First-principles data

crystal	space group	system	method	calculated smallest direct gap [eV]	observed
CdAg2SiS4(100) surface	I-42m	8.3 Å film	HSE12	1.593	bulk CdAg2SiS4 (Pmn21): band gap = 2.56 eV (powder, diffuse reflectance)
calcium indium nitride Ca3InN3	Cmcm	(001) surface, 10.0 Å film	r2SCAN+rVV10	0.584	-
Mo2S2SeTe	C2/m	sheet, 2 layers	HSE06+D3	1.872	-
MgCd4S3Te2	I-4m2	(100) surface, 8.6 Å film	HSE	2.100	-
ordered Mg0.25Cd0.5Zn0.25O(010) surface	C2/m	4.7 Å film	HSE	0.604	-
zinc cyanamide	R-3m	-	HSE	4.707	-
InSb3Se6(010) surface	P21/m	4.1 Å film	r²SCAN	1.621	-
ThNI	P4/nmm	sheet, 1 layer	TASK	3.845	-